formula & symmetry & case & method & result & lab value \\
\hline
AuAlCl4 & C2/m & at 3 GPa & PBE+D3(BJ) & electron effective mass 0.44 m0 & - \\
GeS & - & sheet, -0.8% uniaxial strain in its plane, at right angles to a shortest lattice vector & DFT (LDA) & reciprocal of the direction-averaged inverse hole effective mass 0.178 m0 & - \\
monoclinic LaMn6CoO12 & C2/m, monoclinic & - & PBE+U & formation energy -2.16 eV atom⁻¹ & - \\
beta-indium monoselenide & P6_3/mmc, hexagonal & initially P63/mmc & optB88-vdW & calculated min. direct gap 0.254 eV & band gap = 1.27 eV (300 K, optical absorption) \\